Computed values

Calculations on GeSi2O6 (space group C222) (-1% biaxial strain in the (100) plane) with PET-OMat-S (machine-learned potential) yield a strain energy of 1.505 meV per atom and an average in-plane normal stress (+ tensile, − compressive) of -1.616 GPa. Calculations on hedenbergite (CaFeSi2O6) ((100)-plane biaxial strain: +2%) with GGA-PBEsol yield a largest local spin magnetic moment μ_spin of 3.409 μB, a strain energy of 4.650 meV per atom and an average in-plane normal stress (+ tensile, − compressive) of 3.243 GPa. Calculations on MoZrN2 (space group P-6m2) with GGA-PBEsol yield an enthalpy of formation of -1.27 eV per atom. With RPBE, we obtain for TaSbV2O10 (space group P4) (+1.6% biaxial strain in the (001) plane, other dimensions held) (remark: doubtful) a hole effective mass (harmonic mean over directions) of 1.990 m_e. With LDA (VWN), we obtain for ZrSi5C6 (space group #156) a calculated bandgap energy of 0.86 eV. With DFT-LDA, we obtain for the barium calcium molybdenum oxide Ba2CaMoO6 (space group #87) a static dielectric constant κ of 27.8. With SevenNet-0 (machine-learned potential), we obtain for MgZnS2 (space group P4/mmm) a cell volume per atom of 17.3 Å3/atom. Calculations on Eu2ZnAl3 (space group R-3m) with SCAN yield a total magnetic moment per atom of 2.37 Bohr magnetons per atom. With GW (G0W0@PBE), we obtain for GeSi2 (space group C2/m) (+3.6% uniaxial strain along [100], other dimensions held) a calculated bandgap energy of 0.82 eV. With LAK, we obtain for ordered Mg0.5Zn0.5Se (space group #156) (remark: doubtful: it includes the strain energy of another functional's geometry) an enthalpy of formation of -1.15 eV per atom. Calculations on WTiS3Te (space group P3m1) with MS2 (remark: doubtful: it includes the strain energy of another functional's geometry) yield an enthalpy of formation of -0.74 eV per atom. With GGA-PBEsol, we obtain for Al3Ga3N4As2 (space group #156) a density of 4.839 g/cc, a mean NN distance of 1.998 Å, an a-axis lattice constant of 3.386 Å, a lattice constant c of 17.14 Å and an average first-shell bond length around the Al site of 1.975 Å. With PBE+D3(BJ), we obtain for the gold indium telluride AuInTe2 (space group #156) (remark: doubtful) a mean Fermi speed of 3.300 10⁵ m/s. With GGA-PBEsol, we obtain for ZrO2 (space group P42/nmc) (on the lattice of SnO2) a mean NN distance of 2.054 Å and an average of the 4 shortest interatomic distances from the Zr site of 2.054 Å. Calculations on BiRuO3 (space group R3c) with MACE-MPA-0 (machine-learned potential) yield a cell volume per atom of 12.8 Å3/atom. With PBE+D3(BJ), we obtain for SnCl4 (space group C2/c) a calculated E_g (direct) of 2.200 eV. Calculations on 21R-silicon carbide (+4.5% uniaxial strain parallel to [0001]) with non-SCC DFTB (tight binding) yield a cell volume per atom of 11.0 Å3/atom. In experiments on unstrained SiC (P3m1), the volume is 10.35 Å³/atom (diffraction). With GGA-PBEsol, we obtain for MgCdCu4Si2Se8 (space group #6) ((001) biaxial strain, ε_∥ = +2%, ε_⊥ = 0) a mean NN distance of 2.386 Å, a d_min(Cd–first shell) of 2.650 Å and a longest Cd bond length in the first coordination shell of 2.707 Å. Calculations on a two-dimensional crystal of ordered InSe0.5S0.5 with PBE+D3(BJ) (remark: doubtful) yield an ionization energy of 6.08 eV. With RPBE, we obtain for Ge2Si3C3Sn2 (space group #156) a DOS near E_F (about ±0.2 eV) of 0.104 states/eV per atom. With PW91, we obtain for Ti3Co3GeSi2 (space group #189) ((0001)-plane biaxial strain: +1.6%) a calculated bandgap energy of 0.00 eV. With HSE, we obtain for a sheet of Ti2Se3S an E_vac − E_CBM of 5.39 eV. Calculations on Co2Cu3 intermetallic (space group #166) ((0001)-plane biaxial strain: +0.5%) with GGA-PBE yield a total magnetic moment per atom of 0.64 Bohr magnetons per atom. With rigid-ion Morse (force field), we obtain for cubic SrTiO3 (space group Pm-3m) a modulus of rigidity (Hill average) of 96.32 GPa, a VRH-averaged elastic modulus E of 242.8 GPa, an elastic modulus C11 of 255.1 GPa, an elastic modulus C12 of 125.9 GPa and an elastic modulus C44 of 125.9 GPa. When it is measured, the shear modulus is 116.8 GPa, the Young's modulus is 267 GPa, the C11 is 315.6 GPa (cubic, single crystal, 298 K), the C12 is 103 GPa (cubic perovskite, 298 K) and the C44 is 123.6 GPa (cubic, single crystal). With HSE06@PBE, we obtain for RuOS (space group #31) ((001) biaxial strain, ε_∥ = +1.6%, ε_⊥ = 0) a calculated E_g (direct) of 2.812 eV. With HSE06@PBE, we obtain for a two-dimensional crystal of LaOBiS2 a calculated bandgap energy of 1.31 eV. With GGA-PBE, we obtain for the yttrium aluminum gallium nitride YAl2GaN4 (space group #65) a longest N bond length in the first coordination shell of 2.281 Å. With GGA-PBEsol, we obtain for the zirconium niobium nitride Zr2NbN3 (space group #164) ((0001)-plane biaxial strain: +2%) an a-axis lattice constant of 3.247 Å, a lattice constant c of 7.612 Å, a density of 7.584 g/cc, a mean NN distance of 2.254 Å, a d_min(Nb–first shell) of 2.236 Å and a longest Nb bond length in the first coordination shell of 2.236 Å. Calculations on bct silicon (space group #139) with DFT-LDA yield a cell volume per atom of 20.9 Å3/atom. As measured, Si (Fd-3m) has a volume of 20.02 Å³/atom (300 K, diffraction). With PBE+D3, we obtain for BaSi2 (barium disilicide) (space group #191) an enthalpy of formation of -0.32 eV per atom. In the lab, BaSi2 (Pnma) shows a formation enthalpy of -0.529 eV/atom (298 K). Calculations on marcasite-type FeP2 (space group Pnnm) with r²SCAN yield a frequency of the lowest Γ-point optical mode (negative values denote imaginary frequencies) of 222.4 1/cm. With PET-OMat-S (machine-learned potential), we obtain for rock-salt YAs (space group Fm-3m) a K_0 of 74 GPa.